Task: estimate the PET-OMat-S (machine-learned potential) result for tetragonal LiMg14BiO16 in #123 (+2% (001) biaxial strain, out-of-plane dimension fixed).
Answer: E_strain 7.918 meV/atom and mean biaxial stress (tension positive) 5.825 GPa

Q: What does DFT-LDA give for TaV2MoSe6 in R3 (remark: doubtful)?
A: The mean atomic volume is 19.1 A^3/atom.

Task: estimate the DFT (PBEsol) result for hexagonal Zn2Sn3O8 in #186.
Answer: electron effective mass m* 0.21 m_e

Q: What does DFT (PBEsol) give for orthorhombic ordered Mg0.25Cd0.5Hg0.25Se in #25 (remark: doubtful)?
A: The directionally averaged hole effective mass (harmonic mean) is 0.148 m_e.

Q: What does PBE0 give for trigonal ordered Cd0.5Zn0.5Te in #156?
A: The calculated direct band gap is 2.191 eV.

Task: estimate the DFT (PBEsol) result for trigonal CSi2 in #156.
Answer: density of states within about 0.2 eV of the Fermi energy 0.191 states/eV per atom

Task: estimate the AM05 result for monoclinic ordered Mg0.5Cd0.25Zn0.25O in #6.
Answer: directionally averaged hole effective mass (harmonic mean) 0.835 m_e, Voigt–Reuss–Hill shear modulus 34.62 GPa, modulus of elasticity (Hill average) 94.69 GPa, VRH Poisson's ratio 0.368 and polycrystalline longitudinal sound velocity 5.966 km/s

Q: What does PET-OMat-S (machine-learned potential) give for MgB2ZrO6 in R-3 (-2.25% biaxial strain in the (0001) plane)?
A: The E_strain is 10.72 meV/atom and the mean biaxial stress (tension positive) is -7.527 GPa.

Task: estimate the optB88-vdW result for cubic cobalt (Co) in #225 (-1.5% [110] uniaxial strain).
Answer: density of states within about 0.2 eV of the Fermi energy 1.142 states/eV per atom, average electron speed at the Fermi level 3.711 10⁵ m/s, degree of spin polarisation around EF -72.42 % and maximum site-projected spin moment 1.589 μB
Experiment gives Co (cubic close-packed (fcc), nanocrystalline, Fm-3m) an ordered moment of 1.8 μB (film, 21.6 nm, for Co, 300 K, SQUID magnetometry).

Q: What does SevenNet-l3i5+D3(BJ) (machine-learned potential) give for orthorhombic ordered Mg0.8Hg0.2O in #71?
A: The E_form is -2.21 eV atom⁻¹.

Task: estimate the DFT (PBEsol) result for triclinic ZrGeSi2O8 in #1.
Answer: volumetric mass density 2.807 g/cm3, mean distance to the closest neighbouring atom 1.677 Å, lattice parameter a 7.421 Å, lattice parameter b 7.456 Å and c-axis length 9.068 Å

Q: What does PBEsol+D3 give for ZnPbCl6 in R-3 (remark: doubtful)?
A: The directionally averaged hole effective mass (harmonic mean) is 0.804 m_e.

Q: What does PET-MAD-S 1.6 (machine-learned potential) give for orthorhombic TiNiSi in Pnma?
A: The mean atomic volume is 13.0 A^3/atom.
In the lab, it shows a volume of 13.19 Å³/atom (diffraction).

Q: What does DFT (PBEsol) give for rodolicoite (iron phosphate) (biaxially strained by -1% in the (11-20) plane) (remark: not the ground state; doubtful: the result may have an error that comes from the set-up or the analysis)?
A: The directionally averaged hole effective mass (harmonic mean) is 3.923 m_e.

Q: What does bond-order (force field) give for monoclinic ordered CdSe0.75Te0.25 in #8 (+1.12% shear deformation between [010] and [100])?
A: The E_strain is 0.195 meV/atom and the shear stress is 0.194 GPa.

Q: What does hybrid DFT (HSE06) give for ScGa3C3 in P63/mmc (on the lattice of ScAl3C3)?
A: The calculated electronic band gap is 1.04 eV.

Task: estimate the MACE-MPA-0 (machine-learned potential) result for rhombohedral Ga2ScAlO6 in #146 (remark: without LO-TO splitting).
Answer: highest-frequency Γ mode without LO–TO splitting 656 cm-1

Q: What does DFT (PBE) give for Pt3Pd3Sb2 in I-4m2 (remark: doubtful: it includes the strain energy of another functional's geometry)?
A: The E_form is -0.22 eV atom⁻¹.

Task: estimate the DFT-LDA result for cubic tungsten carbide.
Answer: mean atomic volume 10.0 A^3/atom
In the lab, WC (P-6m2) shows a volume of 10.38 Å³/atom (300 K, diffraction).

Task: estimate the PET-OMAD-S+D3(BJ) (machine-learned potential) result for an ultrathin sheet of bismuth selenide (Bi2Se3).
Answer: lowest optical phonon frequency at Γ (imaginary shown as negative) 41.59 cm-1

Task: estimate the DFT (PBEsol) result for rhombohedral GdYPt2Sb2 in #160.
Answer: E_form -1.22 eV atom⁻¹

Q: What does PET-MAD-S 1.6 (machine-learned potential) give for orthorhombic ZrTaSi2 in #25 (remark: doubtful: it relaxed to a cell whose proportions differ from the given one's by over 8%)?
A: The B0 is 135 GPa.

Q: What does r2SCAN+D3(BJ)-ATM+SOC give for rhombohedral Li2ZrTeO6 in #146 (biaxially strained by -1.6% in the (0001) plane)?
A: The electron effective mass m* is 0.80 m_e.

Task: estimate the MACE-MPA-0 (machine-learned potential) result for rhombohedral ScBiAl2O6 in #146 (remark: without LO-TO splitting).
Answer: highest-frequency Γ mode without LO–TO splitting 705 cm-1